Calculated properties

At the r2SCAN+rVV10 level, beta-PbO (Pbcm) shows a volume of 19.2 Å³ per atom. When PbO (Pbcm) is measured, the volume is 19.22 Å³/atom (diffraction).
At the DFT-r2SCAN level, strontium titanium hydride (SrTi2H6) (P63/mmc) shows a volume of 9.6 Å³ per atom.
According to r2SCAN+U, CaSmNiFeO6 (P21) has a volume of 10.9 Å³ per atom.
According to DFT-r2SCAN, copper zirconium oxide (Cu2ZrO3) (Cm) has a volume of 13.9 Å³ per atom.
At the r2SCAN+U level, Li3NiScVMo2O8 (C222) shows a volume of 9.8 Å³ per atom.
At the r2SCANh level, strontium lanthanum rhenium oxide (SrLa2Re4O12) (Pm) shows a volume of 12.8 Å³ per atom.
According to DFT-r2SCAN, Ba4CoO4S (P3m1) has a volume of 21.2 Å³ per atom.
At the r2SCAN+U level, magnesium nickel zirconium oxide (MgNiZrO4) (P2/c) shows a volume of 10.7 Å³ per atom.